Simulation summary

| Crystal | Symmetry | System | observed | Method | Remark | Result |
|---|---|---|---|---|---|---|
| (130) TiSc2N3 surface | Immm | - | - | DFT (r2SCAN) | - | E_surf 1.38 J m-2 |
| ordered In0.5Al0.5Se | I4/mcm | neutral V_{In}, In-rich | - | DFT (r2SCAN) | - | E_f 1.18 eV |
| NaB3H8 | Pmmn | - | - | hybrid DFT (HSE06) | - | calculated VBM–CBM gap 6.12 eV |
| SnK2Cl6 | P21/c | - | SnK2Cl6 (Fm-3m): formation enthalpy -1518 kJ/mol (single crystal, 298 K) | DFT (r2SCAN) | - | formation energy per atom -1.73 eV atom⁻¹ |
| (120) ordered Ga0.5Al0.5N surface | Pna21 | - | - | r2SCAN+rVV10 | - | E_surf 2.34 J m-2 |
| La6WO12 | R-3 | - | La6WO12 (phase not stated): formation enthalpy -6412 kJ/mol | DFT (r2SCAN) | - | formation energy per atom -3.50 eV atom⁻¹ |
| Y3O4Br | Cmcm | - | - | PBEsol ΔSCF, scaled to measurement | - | predicted lowest Ce³⁺ 4f → 5d excitation energy 3.29 eV |
| anglesite (PbSO4) | Pnma | - | - | HSE06 with spin-orbit coupling where it matters, over all directions | - | electron effective mass 1.24 mₑ |
| BiKO2 | C2/c | - | - | hybrid DFT (HSE06) | - | calculated VBM–CBM gap 2.87 eV |
| In3Ir2Ti3 | P-62m | - | - | DFT (r2SCAN) | - | compression modulus 150 GPa |
| CoNiAl2 | P4/mmm | - | - | DFT (r2SCAN) | - | max. atomic moment 0.77 μB; saturation magnetic polarisation Js 0.18 T; abs(P(EF)) 23 %; energy change from FM to the most stable non-FM ordering 13 meV per magnetic atom |
| InZn3Ni6 | P21/m | - | - | DFT (PBEsol) | - | weighted surface energy of the Wulff shape 1.74 J m-2; percentage area of the main crystallographic form in the equilibrium habit 32 %; degree of flatness of the equilibrium particle shape 1.05; elongation of the equilibrium crystal habit 1; Wulff shape sphericity Ψ 0.93; formation energy at a particle size of 5 nm -0.014 eV atom⁻¹ |
| Ca3Pd3In | Cmcm | - | - | DFT (r2SCAN) | - | modulus of rigidity 22 GPa; tensile modulus 59 GPa |
| Bi2CaS4 | R-3m | neutral V_{S} | - | HSE06+D3 | - | total magnetic moment change ΔM upon vacancy formation 0.00 μB |
| Ag2SiSe3 | Cmc21 | - | - | hybrid DFT (HSE06) | - | calculated direct band gap 1.80 eV; calculated fundamental gap including spin–orbit effects 1.48 eV |
| Ag2GeTe2Se | Cmc21 | - | - | hybrid DFT (HSE06) | - | calculated VBM–CBM gap 0.59 eV |
| (100) W4LiNaO12 surface | Amm2 | - | - | DFT (r2SCAN) | - | electron work function 3.56 eV |
| In7PdAs8S32 | C2 | - | - | r2SCAN+rVV10 | the magnetic order is undecided | magnetic moment 0.02 μ_B/atom |
| (100) In2Mg4N surface | I41/amd | - | - | DFT (r2SCAN) | - | E_surf 0.86 J m-2 |
| Ru3P2 | P-3 | - | - | DFT (r2SCAN) | - | formation energy per atom -0.56 eV atom⁻¹ |
| (110) CuRuSc2 surface | P4/mmm | - | - | r2SCAN+rVV10 | - | E_surf 1.93 J m-2 |
| Co23Rh24AgAs24 | Pm | - | - | DFT (r2SCAN) | the magnetic order is undecided | max. atomic moment 1.05 μB; saturation magnetic polarisation Js 0.23 T; abs(P(EF)) 47 %; energy change from FM to the most stable non-FM ordering 3 meV per magnetic atom |
| SrGeTeO6 | P312 | - | - | HSE06+D3 | - | magnetic moment 0.00 μ_B/atom |
| La2Pd2O7 | Fd-3m | - | - | DFT (r2SCAN) | - | formation energy per atom -2.02 eV atom⁻¹ |